| Compound | Symmetry | Case | Method | Result | observed |
|---|---|---|---|---|---|
| Ge$_{4}$AlSi$_{27}$ | P1, No. 1 | - | DFT-PBEsol | calculated width of the largest electronic gap close to E$_{F}$ 0.430 eV; calculated ε(lowest unoccupied) − ε(highest occupied) 0.000 eV | - |
| Ga$_{3}$Al$_{3}$As$_{3}$SbP$_{2}$ | P31m, No. 157 | Si on the Ga site, 1 in every 9 substituted | WC | calculated width of the largest electronic gap close to E$_{F}$ 0.877 eV; calculated ε(lowest unoccupied) − ε(highest occupied) 0.000 eV | - |
| calcite-type GaBO$_{3}$ | - | neutral H in an interstitial position, 40-site supercell | mBJ | calculated width of the largest electronic gap close to E$_{F}$ 6.084 eV; calculated ε(lowest unoccupied) − ε(highest occupied) 0.000 eV | - |
| InGaSe$_{2}$ | P3m1, No. 156 | - | optB88-vdW | calculated width of the largest electronic gap close to E$_{F}$ 0.445 eV; calculated ε(lowest unoccupied) − ε(highest occupied) 0.445 eV | - |
| wurtzite AlAs | P6$_{3}$mc, No. 186 | Ge on the Al site, with 5.56% germanium | hybrid DFT (HSE06) | calculated width of the largest electronic gap close to E$_{F}$ 1.002 eV; calculated ε(lowest unoccupied) − ε(highest occupied) 0.000 eV; total spin moment m$_{s}$ of the cell 1 Bohr magnetons; maximum site-projected spin moment 0.140 Bohr magnetons | undoped AlAs (F-43m): band gap 2.2 eV (298 K) |
| orthorhombic tridymite (SiO$_{2}$) | C222$_{1}$, No. 20 | neutral vacant O site (site 3 of 3), 36-site supercell | HSE06@PBE | calculated width of the largest electronic gap close to E$_{F}$ 6.793 eV; calculated ε(lowest unoccupied) − ε(highest occupied) 6.793 eV | undoped SiO2 (amorphous, fused silica): band gap 9.0 eV (298 K) |
| Hf$_{3}$ZrS$_{8}$ | C2/m, No. 12 | Br on the S site (site 1 of 4), with 6.25% bromine | DFT (LDA) | calculated width of the largest electronic gap close to E$_{F}$ 0.604 eV; calculated ε(lowest unoccupied) − ε(highest occupied) 0.000 eV | - |
| vacancy-ordered double perovskite Cs$_{2}$TeI$_{6}$ | - | Se on the Te site, 1 in every 4 substituted | HSE06@PBE | calculated width of the largest electronic gap close to E$_{F}$ 1.919 eV; calculated ε(lowest unoccupied) − ε(highest occupied) 1.919 eV | undoped Cs2TeI6 (Fm-3m): optical gap 1.59 eV (UV-vis reflectance) |